{"compound": "HfV4", "space_group": "C2/m", "method": "MACE-MPA-0 (machine-learned potential)", "remark": "doubtful: it relaxed to a cell whose proportions differ from the given one's by over 8%", "Voigt–Reuss–Hill shear modulus [GPa]": 22.85, "isotropic Young's modulus in the Voigt–Reuss–Hill (VRH) scheme [GPa]": 64.39, "Poisson's ratio (Voigt–Reuss–Hill average)": 0.409, "speed of sound (longitudinal, polycrystalline) [km/s]": 4.241, "polycrystalline transverse sound velocity [km/s]": 1.663, "Debye characteristic temperature from elastic data [K]": 225.7}
{"compound": "double perovskite strontium aluminum tantalate", "space_group": "Fm-3m", "system": "under biaxial strain of +3% in the (110) plane, other dimensions fixed", "method": "r2SCANh", "theoretical bandgap energy [eV]": 4.79}
{"compound": "MoTi₃CN", "space_group": "Imm2", "method": "rev-vdW-DF2", "density of states N(E) averaged over approximately EF ± 0.2 eV [states/eV per atom]": 0.500}
{"compound": "Ni₆SiGa", "space_group": "P4/mmm", "method": "HISS", "remark": "doubtful", "mean atomic volume [Å3/atom]": 10.8}
{"compound": "SnPb₄S₄Se", "space_group": "R-3m", "system": "under biaxial strain of +2% in the (0001) plane, other dimensions fixed", "method": "HISS", "theoretical bandgap energy [eV]": 0.72}
{"compound": "cadmium monosulfide", "space_group": "P6₃mc", "system": "under an applied pressure of 3 GPa", "method": "DFT (PBEsol)", "remark": "without LO-TO splitting", "highest optical phonon frequency at Γ [1/cm]": 315, "experiment": "CdS (F-43m): highest zone-centre phonon = 246 cm⁻¹ (film, 4.1 nm, 100 K, in situ resonant Raman)"}
{"compound": "Zn₂Ni₃CoSc₆", "space_group": "I4mm", "system": "under biaxial strain of +1.6% in the (001) plane, other dimensions fixed", "method": "DFT (r2SCAN)", "⟨dNN⟩ [Å]": 2.771, "min. Zn–1NN distance [Å]": 2.881, "maximum distance from Zn to its first-shell neighbors [Å]": 3.316}
{"compound": "In₄HgAs₄Se", "space_group": "R3m", "method": "hybrid DFT (HSE06)", "remark": "doubtful: the gap is so narrow that the bands may be inverted", "CBM effective mass [mₑ]": 0.02}
{"compound": "ZrHf₂S₆", "space_group": "P-31m", "method": "r2SCAN+D3(BJ)", "largest normal-mode wavenumber at the simulation cell's Brillouin-zone center [1/cm]": 334.4, "mixing enthalpy with respect to P-3m1 HfS₂ and P-3m1 ZrS₂ [meV atom⁻¹]": 0.687}
{"compound": "Rb3TaTeSePo2", "space_group": "Cm", "method": "WC", "orientationally averaged effective hole mass (harmonic average) [mₑ]": 0.687, "mixing enthalpy with respect to Fmm2 Rb₃TaSe₂Po₂ and Fmm2 Rb₃TaTe₂Po₂ [meV atom⁻¹]": -2.690}
{"compound": "GaCl₂I", "space_group": "C2/m", "system": "under an applied pressure of 3 GPa", "method": "rVV10", "minimum optical phonon frequency ω_min at the Γ point (imaginary modes negative) [1/cm]": 10.60}
{"compound": "Mg₅SSe₄", "space_group": "R3m", "method": "DFT (r2SCAN)", "remark": "without LO-TO splitting", "highest optical phonon frequency at Γ [1/cm]": 377}
{"compound": "BaSrBiTaO6", "space_group": "R3", "method": "SevenNet-0 (machine-learned potential)", "mean atomic volume [Å3/atom]": 15.8}
{"compound": "Cd₃Mg₂Te₅", "space_group": "I-4m2", "system": "uniaxial ε_[100] = +2.4%, ε⊥ = 0", "method": "hybrid DFT (HSE06)", "theoretical bandgap energy [eV]": 1.99, "experiment": "Cd0.6Mg0.4Te (alloy, F-43m): band gap = 2.35 eV (film, 5 K)"}
{"compound": "AlTlZnS₃Te", "space_group": "P1", "method": "r2SCAN+rVV10", "mean atomic volume [Å3/atom]": 24.9}
{"compound": "GaCsPH", "space_group": "P3m1", "method": "hybrid DFT (HSE06)", "theoretical bandgap energy [eV]": 2.32}
{"compound": "Sn₄CuNi", "space_group": "P4/mmm", "system": "applied [110]–[001] shear of +3.6%", "method": "DFT (r2SCAN)", "remark": "without LO-TO splitting", "highest optical phonon frequency at Γ [1/cm]": 173}
{"compound": "YLiCl₄", "space_group": "C2/m", "method": "PET-MAD-S 1.6+D3(BJ) (machine-learned potential)", "minimum optical phonon frequency ω_min at the Γ point (imaginary modes negative) [1/cm]": 69.66}
{"compound": "SnBaSeTe", "space_group": "Pmm2", "method": "DFT (PBEsol)", "orientationally averaged effective hole mass (harmonic average) [mₑ]": 0.137}
{"compound": "NiRu₂", "space_group": "P-3m1", "system": "+1.6% (0001) biaxial strain", "method": "hybrid DFT (HSE06)", "density of states N(E) averaged over approximately EF ± 0.2 eV [states/eV per atom]": 0.960, "mean Fermi speed [10⁵ m/s]": 5.013}
{"compound": "InAl2GaP2Sb2", "space_group": "Pm", "method": "MS0", "orientationally averaged effective hole mass (harmonic average) [mₑ]": 0.239}
{"compound": "AgRh₂Ru", "space_group": "P3m1", "method": "MACE-MPA-0 (machine-learned potential)", "bulk modulus K [GPa]": 193}
{"compound": "CaMgO2", "space_group": "Pmmn", "method": "DFT (PBEsol)", "mean atomic volume [Å3/atom]": 11.5}
{"compound": "RuNbSi", "space_group": "P-6m2", "system": "under biaxial strain of +3% in the (10-10) plane, other dimensions fixed", "method": "PET-OMat-S (machine-learned potential)", "remark": "without LO-TO splitting", "highest optical phonon frequency at Γ [1/cm]": 329}